According to PW91, a (11-20)-oriented surface of CdTe₂Zn (R3m) (6.8 Å slab) has a valence band maximum below the vacuum level of 5.31 eV.
At the DFT (PBEsol) level, rocksalt lithium chloride shows a static k value of 11.5. As measured, LiCl (Fm-3m) has a static permittivity of 11.05 (NaCl type).
According to r²SCAN+D3(BJ), tin diselenide (P6₂22) (remark: doubtful: it includes the strain energy of another functional's geometry) has an enthalpy of formation of -0.12 eV/atom. When SnSe2 (P-3m1) is measured, the formation enthalpy is -124.7 kJ/mol (298 K).
According to DFT-LDA, Pb substituting for In (next to 6 Te) in In2GaTe2Se (P3m1) (12.5% Pb) has an electronic density of states near the Fermi level (within about 0.4 eV) of 0.408 states/eV per atom.
According to WC, HgS₄Zn₃ (P-43m) (remark: doubtful: it includes the strain energy of another functional's geometry) has an enthalpy of formation of -0.64 eV/atom.
At the DFT (PBEsol) level, Al₂As₄Ga₃InP₂ (P1) shows an enthalpy of formation of -0.36 eV/atom.
According to r2SCAN meta-GGA, β-molybdenum disilicide has a calculated energy of the lowest unoccupied state relative to the highest occupied state of 0.156 eV.
According to HSE06 hybrid DFT, a (0001)-oriented surface of C40 chromium disilicide (P6₂22) (10.5 Å slab) has an E_vac − E_CBM of 3.90 eV.
According to r2SCAN meta-GGA, a (001)-oriented surface of AsCoLi (P4/nmm) (12.1 Å slab) has a vacuum work function of 2.89 eV.
At the r²SCAN+SOC level, a (111)-oriented surface of AuSn₂ (Fm-3m) (15.4 Å slab) shows a vacuum work function of 4.21 eV.
According to rev-vdW-DF2, a two-dimensional structure of rhombohedral germanium selenide (5 ML) has a calculated band gap Eg of 0.00 eV. In the lab, GeSe (Pnma) shows a band gap of 1.26 eV (nanostructure, 4 layers, diffuse reflectance).
At the MACE-MPA-0 (machine-learned potential) level, germanium at the indium position (Ge(In)) (site 1 of 4) in AlIn₄Sb₅ (Cm) (substituted fraction x = 1/12) shows a substitutional energy of 0.85 eV.